DFT results

PBEsol gives Ta5C3P2 (R-3m) (+1.5% uniaxial strain along [0001]) a V/N of 12.7 Å^3/atom.

r²SCAN+SOC predicts that Hf2GaC (R3m) (at 4 GPa) has a V/N of 15.8 Å^3/atom.

MACE-MPA-0 (machine-learned potential) predicts that CdInBr3 (Pnma) has a V/N of 33.0 Å^3/atom.

PBEsol gives Zr3Rh2Ga4 (P-6) (at 4 GPa) a V/N of 16.4 Å^3/atom.

r²SCAN gives Pu₄SeS₃ (Pm3̄m, No. 221) (+0.8% biaxial strain in the (001) plane) a V/N of 23.5 Å^3/atom.

BLYP predicts that PtNiGeSi (Pm, No. 6) has a V/N of 15.7 Å^3/atom.

r²SCANh gives Pb₂SnSTeSe (Cm, No. 8) a V/N of 30.2 Å^3/atom.

r²SCAN+D3(BJ) gives MgBrI (P6₃mc, No. 186) (at 4 GPa) a V/N of 26.7 Å^3/atom.

PET-OMAD-S (machine-learned potential) predicts that AlGaSSe₂ (Cm, No. 8) (Cm order with 71% unlike pairs) has a V/N of 23.5 Å^3/atom.

vdW-DF-cx gives LaBiTe (P4/nmm, No. 129) a V/N of 32.0 Å^3/atom.

PBEsol gives CrFeH (Pmma) (+0.75% biaxial strain in the (100) plane) a V/N of 7.7 Å^3/atom.

As measured, TaNi3 (Pmmn) has a volume of 12.34 Å³/atom (diffraction). r²SCAN gives D0a TaNi₃ a V/N of 12.0 Å^3/atom.

PBEsol predicts that NiPdPt₆Ge₄ (Pm, No. 6) has a V/N of 15.0 Å^3/atom.

When unstrained CrSi (P213) is measured, the volume is 12.33 Å³/atom (diffraction). PET-OMat-S (machine-learned potential) gives B20 CrSi (+3% biaxial strain in the (110) plane) a V/N of 12.6 Å^3/atom.

PET-OMAD-S (machine-learned potential) predicts that Ga₅As₄Sb (R3̄m, No. 166) has a V/N of 19.6 Å^3/atom.

r²SCAN predicts that Sc₂PdNi₃Al₂ (P3m1, No. 156) has a V/N of 15.1 Å^3/atom.

r²SCAN+D3(BJ) gives NbWS₂Se₂ (Pm, No. 6) a V/N of 20.0 Å^3/atom.

HSE06 predicts that Al₂InAs₃ (Cmc2₁, No. 36) (+1.5% uniaxial strain along [001]) has a V/N of 24.8 Å^3/atom.

r²SCAN predicts that ScPt₂Ga₇ (I4/mmm, No. 139) (+2.4% biaxial strain in the (110) plane) has a V/N of 17.7 Å^3/atom.

PET-OMat-S (machine-learned potential) gives Nb₂Ni₇ (C2/m, No. 12) a V/N of 12.2 Å^3/atom.

Experiment gives C6H15N3O7 (P21) at ambient pressure a volume of 8.83 Å³/atom (293 K, diffraction). rVV10 predicts that C₆H₁₅N₃O₇ (P2₁, No. 4) (at 2 GPa) has a V/N of 7.9 Å^3/atom.

r²SCAN+rVV10 predicts that TaNiB (Cmcm, No. 63) (at 8 GPa) has a V/N of 10.6 Å^3/atom.

rigid-ion Morse (force field) gives Ba₃SrMg₂Si₄O₁₄ (Cm, No. 8) a V/N of 15.4 Å^3/atom.

HSE06+D3 gives C4F6 (R-3m) (at 1.5 GPa) a V/N of 12.3 Å^3/atom.